Compound, Symmetry, System, experimental value, Theory, Result
lithium strontium tin telluride (Li2SrSn2Te4), "R-3m, no. 166", -, -, r2SCAN meta-GGA, net magnetization 0.00 μB/atom
titanium tungsten oxide (TiWO4), "Cmmm, no. 65", -, -, r2SCAN+U, volume 11.1 Å3/atom
titanium tin oxide (Ti4SnO10), "P-1, no. 2", (111) slab, -, r2SCAN meta-GGA, surface energy per unit area 0.93 J/m²
Al7RuSi16O42(O2)3, P1, -, -, r2SCAN+rVV10, calculated density 2.91 g/cm³; energy relative to the most stable decomposition products 78 meV atom⁻¹; cohesive energy 6.26 eV per atom
potassium protactinium zirconium phosphide (KPa2ZrP4), "R-3m, no. 166", -, -, r2SCAN meta-GGA, calculated density 6.27 g/cm³; energy relative to the most stable decomposition products 16 meV atom⁻¹; cohesive energy 5.38 eV per atom; DOS at EF 0.39 per eV per atom
copper selenide (Cu3Se), "I-43d, no. 220", -, -, r2SCAN meta-GGA, calculated density 7.61 g/cm³; energy relative to the most stable decomposition products 202 meV atom⁻¹; cohesive energy 3.47 eV per atom; DOS at EF 0.35 per eV per atom
Hf3OTe2, "Immm, no. 71", no spin, -, r2SCAN+rVV10, ΔHf -1.14 eV per atom
NO4Sr4Y, "I4/m, no. 87", -, -, r2SCAN meta-GGA, shear modulus G 66 GPa; elastic modulus (E) 163 GPa
Bi17W3O34, P1, neutral O vacancy, -, r2SCAN+U, M_tot(with vacancy) − M_tot(pristine) 0.00 Bohr magnetons
Ca5La2O8, Immm, -, -, HSE06 hybrid DFT, theoretical min. direct gap 4.23 eV
tin iridium telluride (SnIrTe), "P2_1/c, no. 14", -, -, G₀W₀@r2SCAN (with r2SCAN's spin-orbit coupling added), "theoretical G0W0+SOC direct band gap 0.80 eV; theoretical Eg,dir − Eg (G0W0+SOC) 0.37 eV"
CaPtCu4 intermetallic, "P-6m2, no. 187", -, -, r2SCAN meta-GGA, incompressibility 120 GPa
LiAu14Zn10In3, P63/mmc, -, -, r2SCAN meta-GGA, shear modulus G 24 GPa; elastic modulus (E) 67 GPa
scandium magnesium silicide (Sc4Mg3Si2), "P2/m, no. 10", -, -, r2SCAN meta-GGA, volume 21.3 Å3/atom
strontium aluminum oxide (Sr4Al6O13), "I-43m, no. 217", -, -, "r2SCAN+rVV10, with faces that a learned potential relaxed and DFT didn't", "E_f (5 nm NP, from slabs relaxed by MLIP, not DFT) -3.109 eV per atom"
CuLiMgS4Sn, "I-4, no. 82", -, -, HSE06 hybrid DFT, volume 21.5 Å3/atom
Co5PtAu6O12, P-31m, -, -, r2SCAN+U, net magnetization 0.46 μB/atom
C3Hf3NV, "I4_132, no. 214", -, -, r2SCAN meta-GGA, theoretical band gap 0.00 eV
Mg2P2Se6, "C2/m, no. 12", -, -, HSE06 hybrid DFT, ΔHf -0.72 eV per atom
Ga2O9Si3, "P-1, no. 2", -, -, HSE06 hybrid DFT, theoretical band gap 5.79 eV
O30PoW9, "P-1, no. 2", -, -, r2SCAN+U, net magnetization 0.00 μB/atom
GeSe, "Pmmn, no. 59", -, GeSe (Pnma): volume 22.57 Å³/atom (diffraction), r2SCAN+rVV10, volume 26.5 Å3/atom
Rh2Si3Te3, "Pc, no. 7", -, -, HSE06 hybrid DFT, theoretical band gap 0.33 eV
barium iron selenide (BaFe2Se3), "Pm, no. 6", -, -, r2SCAN+rVV10, net magnetization 0.00 μB/atom